r2SCAN0 predicts that Sr₃Y₈CuF₃₂ in No. 6 has a theoretical density of 4.67 g/cm3 and an energy relative to competing phases of 57 meV/atom.

r²SCAN predicts that Co₂Pd₂Pt in No. 63 (remark: with spin-orbit coupling) has an energy relative to competing phases of 31 meV/atom.

r²SCAN predicts that Ca₇Bi₂S₁₀ in No. 2 has a net spin moment of 0.00 Bohr magnetons per atom.

r²SCAN predicts that HfNb₃Ge₄Sb₃Te in No. 99 has a theoretical density of 8.72 g/cm3, an energy relative to competing phases of 40 meV/atom, a cohesive energy of 4.69 eV atom⁻¹ and a DOS at the Fermi level of 0.32 per eV per atom.

HSEsol predicts that BaTiO₃ in No. 2 has a mean atomic volume of 17.2 Å^3/atom. When BaTiO3 (R3m) is measured, the volume is 12.84 Å³/atom (diffraction).

TASK predicts that Na₁₂Nb₄O₁₅(O₂) in No. 1 has a theoretical direct–fundamental bandgap difference (TASK) of 0.04 eV.

r²SCAN gives Tl₄In₂Cr₃HfTi₂Se₁₆ in No. 5 (remark: the magnetic order is undecided) a maximum local moment m_max of 2.92 μB, a saturation magnetization of 0.00 T, a magnitude of the spin polarization at the Fermi level of 0.00 % and a min(E_non-FM) − EFM of -7 meV per magnetic atom.

r2SCAN+rVV10 predicts that InSnNb₂S₄ in No. 166 has a mean atomic volume of 20.7 Å^3/atom.

r2SCAN+rVV10 predicts that the (0001) surface of Sc₁₈Sn₄N₁₇ in No. 166 has a surface energy of 0.37 J/m^2.

r²SCAN predicts that TaNi₇P₂ in No. 139 has an elastic shear modulus of 69 GPa and an elastic modulus of 187 GPa.

r2SCAN+rVV10 predicts that the (001) surface of Nb₂O₅ in No. 59 (remark: about 1.7 eV less on a face of like energy) has a VBM depth below vacuum (semi-local functional) of 8.65 eV and an EA (semi-local DFT) of 6.02 eV. Experimentally, Nb2O5 (phase not stated) has an ionisation energy of 7.79 eV and an electron affinity of 4.33 eV.

r²SCAN predicts that Ca₃LaHf₄O₁₂ in No. 6 has a theoretical density of 7.45 g/cm3, an energy relative to competing phases of 55 meV/atom, a cohesive energy of 7.10 eV atom⁻¹ and a DOS at the Fermi level of 0.21 per eV per atom.

r²SCAN predicts that BaSr₂Sc₆Zr₆Sb₆S₃ in No. 59 has a theoretical density of 5.50 g/cm3, an energy relative to competing phases of 27 meV/atom, a cohesive energy of 4.89 eV atom⁻¹ and a DOS at the Fermi level of 0.68 per eV per atom.

r2SCAN+rVV10 gives Bi₂GaZrVO₉ in No. 8 a mean atomic volume of 13.0 Å^3/atom.

HSE predicts that ordered PbHf₀.₂₅Ti₀.₇₅O₄ in No. 13 has a theoretical bandgap of 2.31 eV.

DD-RSH-CAM with spin-orbit coupling predicts that Ba₄Hf₄O₁₁(O₂) in No. 71 has a theoretical bandgap of 6.14 eV.

r²SCAN predicts that ordered TiTa₀.₅Nb₀.₅C₂ in No. 166 has a theoretical density of 8.12 g/cm3, an energy relative to competing phases of 9 meV/atom, a cohesive energy of 7.64 eV atom⁻¹ and a DOS at the Fermi level of 0.29 per eV per atom.

r²SCAN predicts that Be₂B₇N₇Te₂ in No. 143 has a mean atomic volume of 12.7 Å^3/atom.

r²SCAN predicts that Ca₃₉RuO₄₀ in No. 83 has a ΔEf of -3.14 eV atom⁻¹.

r²SCAN predicts that the (104) surface of Mg3Sn5O13 in P-1 has a ΔE_ads of undissociated CH₄ at the r²SCAN level of -0.22 eV.

GGA-PBEsol gives Re₃TcC₂ in No. 31 (rich: C) a γ (most stable face and termination, C-rich limit) of 3.80 J/m^2 and a work function Φ for the most stable facet and termination at the C-rich limit of 5.02 eV.

r2SCAN+rVV10 predicts that the (111) surface of Cs₈(SH)₄(SeH)₃F in No. 6 (alternative termination) has a surface energy of 0.24 J/m^2.

r2SCAN+U predicts that SrCr2O4 in Pmmn has an elastic shear modulus of 63 GPa and an elastic modulus of 164 GPa.

r2SCAN+rVV10 predicts that BaIr₄Sb₁₂ in No. 204 has a theoretical density of 9.47 g/cm3, an energy relative to competing phases of 40 meV/atom, a cohesive energy of 4.35 eV atom⁻¹ and a DOS at the Fermi level of 0.67 per eV per atom.